First-principles data

Formula	Symmetry	System	Functional	Remark	Result	lab value
SnMoS4	-	sheet	LDA	-	average DOS within approximately ±0.2 eV of the Fermi level 0.397 states/eV per atom	-
AgLiNb₂O₆	R3, #146	-	PET-OMAD-S (machine-learned potential)	-	volume per atom 12.1 A^3/atom	-
N₃TaW₂	I4/mmm, #139	-	PET-OMat-S (machine-learned potential)	without LO-TO splitting	highest phonon wavenumber at q = 0 (without LO–TO splitting) 641 cm^-1	-
AlInO₃	P6₃/mmc, #194	cell parameters taken from InGaO₃	PBEsol	-	ε(0) 11.8	-
Ni3TeP3Cl3	R3	-	PBE+D3(BJ)	-	volume per atom 19.6 A^3/atom	-
Mn₂P₂S₃Se₃	R3, #146	biaxial ε∥ = +3%, (0001) plane	r2SCAN0	-	computed lowest direct band-gap energy E_dir 3.392 eV; maximum local spin moment 4.537 Bohr magnetons	unstrained MnPS1.5Se1.5 (alloy, layered rhombohedral, MnPSe3 type, R-3): ordered moment 4.37 μB (for Mn, 15 K, neutron magnetic PDF)
lithium tantalate	R3c, #161	under 12 GPa	LDA	-	volume per atom 9.5 A^3/atom	LiTaO3 (R3c) at ambient pressure: volume 10.57 Å³/atom (293 K, diffraction)
PdAu4	C2/m	+3% biaxial strain in the (010) plane	PBEsol	-	⟨σ∥⟩ (tension positive) 4.415 GPa	-
Hf₃O₈Ti	Cmmm, #65	cell parameters taken from Hf₃ZrO₈	PBEsol	without LO-TO splitting	highest phonon wavenumber at q = 0 (without LO–TO splitting) 668 cm^-1	-
Fe₂PdPt	Pmm2, #25	↑↓↑↓ spin stacking of (010) planes	LDA	-	average DOS within approximately ±0.4 eV of the Fermi level 1.473 states/eV per atom; spin polarization ratio near the Fermi energy -14.38 %; maximum local spin moment 2.843 Bohr magnetons	-
calcite-type iron carbonate	-	biaxial ε∥ = +2%, (112̄0) plane	LDA	-	average DOS within approximately ±0.2 eV of the Fermi level 1.048 states/eV per atom; spin polarization ratio near the Fermi energy -100 %; maximum local spin moment 3.560 Bohr magnetons	unstrained FeCO3 (calcite type, R-3c): ordered moment 5 μB (for Fe, neutron diffraction)
CsCl-type HfRu	-	-	PBEsol	-	volume per atom 16.5 A^3/atom	volume 16.90 Å³/atom (diffraction)